Computed values

crystal & space group & system & method & remark & result & measured \\
\hline
triclinic C4H6N4O3S2 & P-1, No. 2 & at a pressure of 6 GPa & r2SCAN+D3(BJ) & - & unit-cell parameter a 4.941 Å; b 8.251 Å; lattice parameter c 8.548 Å; calculated density 2.258 g/cc; average nearest-neighbor distance ⟨d_NN⟩ 1.223 Å; min. O–1NN distance 1.234 Å & C4H6N4O3S2 (P-1): a = 5.318, b = 9.065, c = 9.43 Å (single crystal, single-crystal X-ray diffraction, on the paper's own axes) \\
monoclinic CaHgAs & C2/m, No. 12 & - & HSE06 hybrid DFT & - & enthalpy of formation -0.75 eV per atom & - \\
cubic AgRa2ReO6 & Fm-3m, No. 225 & - & r2SCAN meta-GGA & - & electron effective mass 2.96 mₑ & - \\
rhombohedral Fe3Ni5 & R-3m, No. 166 & (0001)-plane biaxial strain: -0.8% & MEAM (force field) & - & atomic volume 11.2 A^3/atom & - \\
monoclinic MnRuSi2 & P21, No. 4 & - & r2SCAN meta-GGA & - & atomic volume 12.8 A^3/atom & - \\
BAl5N5Sb & P3m1 & - & rev-vdW-DF2 & - & atomic volume 12.4 A^3/atom & - \\
tetragonal HfTiRuNi & P4mm, No. 99 & - & PET-OMat-S (machine-learned potential) & - & elastic stiffness constant C44 56.28 GPa; Hill-averaged Poisson ratio 0.367; speed of sound (longitudinal, polycrystalline) 4.745 km s⁻¹; transverse wave speed c_T in a polycrystalline solid 2.173 km s⁻¹; θ_D^el 293.4 K & - \\
InSn3 & I-42d & - & HSE06 hybrid DFT & - & calculated energy gap 0.00 eV & - \\
UNiGa5 & P4/mmm & - & PBEsol+SOC & not the ground state; doubtful & maximum atom-resolved spin moment 0.594 μB & - \\
Ru4Mo3 & I4/mmm & - & r2SCAN-L & - & mean density of states in a window of roughly ±0.2 eV centred on E_F 1.276 states/eV per atom & - \\
rhombohedral Ga5N2As2Sb & R3m, No. 160 & - & r2SCAN+D3(BJ) & doubtful: it includes the strain energy of another functional's geometry & enthalpy of formation -0.08 eV per atom & - \\
La3Al15Hf5O37 & Cc & - & DFT-LDA & doubtful: the cells may differ in a second way, such as a distortion that only some of them made, so their differences needn't come from the stated change & calculated smallest direct gap 3.961 eV & - \\
tetragonal HfZr2Ag & P4/mmm, No. 123 & (110)-plane biaxial strain: +1% & r2SCAN meta-GGA & - & atomic volume 21.5 A^3/atom & - \\
WB2 & R-3m & - & DFT (PBEsol) & - & enthalpy of formation -0.38 eV per atom & - \\
IrPO2F6 & Cmmm & - & DFT-LDA & doubtful: it includes the strain energy of another functional's geometry & enthalpy of formation -1.62 eV per atom & - \\
VAsSiO & Pmma & on the lattice of CrAsSiO & DFT (PBEsol) & - & total magnetic moment per atom 0.32 μB per atom & - \\
K2Ti2O5 & C2/m & - & HSE06+BSE & - & lowest direct exciton binding energy 1.570 eV; optical gap (lowest bright exciton) 3.448 eV; strong-absorption onset (α = 10 μm⁻¹) 3.883 eV; power reflection coefficient at 589 nm 10.08 %; refractive index n (λ = 589 nm) 1.930 & - \\
tetragonal SrRh2SiGe & I4mm, No. 107 & - & HSE06 hybrid DFT & - & transverse wave speed c_T in a polycrystalline solid 3.146 km s⁻¹; θ_D^el 391.9 K & - \\
trigonal Co3Pt2 & P-3m1, No. 164 & - & rSCAN & - & total magnetic moment per atom 1.15 μB per atom & - \\
monoclinic C6H6Se6 & P21/c, No. 14 & - & PBEsol+D3(BJ) & - & calculated smallest direct gap 1.903 eV & - \\
orthorhombic FeSnPb & Ima2, No. 46 & - & r2SCAN meta-GGA & - & total magnetic moment per atom 0.72 μB per atom & - \\
Co6AlGa & P4/mmm & +1.5% biaxial strain in the (110) plane & DFT (PBEsol) & doubtful & strain energy per atom 3.995 meV per atom & - \\
cubic MnNi7 & Fm-3m, No. 225 & at a pressure of 8 GPa & PBEsol+SOC & - & total magnetic moment per atom 0.94 μB per atom & - \\
monoclinic hafnium triselenide (HfSe3) & P21/m, No. 11 & (001)-plane biaxial strain: -1% & rev-vdW-DF2 & - & power reflection coefficient at 589 nm 33.45 %; refractive index n (λ = 589 nm) 3.075; Im(ñ) at 589 nm 1.370; refractive index n (λ = 193 nm) 1.843; Im(ñ) at 193 nm 2.277 & - \\